Crystal	Space group	System	Method	Result	measured
monoclinic Ag2Au2CaBa	C2/m, #12	-	DFT-r2SCAN	DOS within ~0.4 eV of EF 0.342 states/eV per atom	-
Cu	Fm-3m	+0.5% biaxial strain in the (110) plane	DFT (LDA)	atomic volume 11.0 Å^3/atom	unstrained Cu (Fm-3m): volume 11.49 Å³/atom (180 K, diffraction)
orthorhombic Pb3SnC2Ge2	Pmm2, #25	(001) biaxial strain, ε∥ = +1.6%, ε⊥ = 0	rMS-RPBEl	DOS within ~0.2 eV of EF 0.281 states/eV per atom	-
tetragonal ErOF	P4/nmm, #129	-	HSE12s	magnetic moment 1.00 μB per atom	-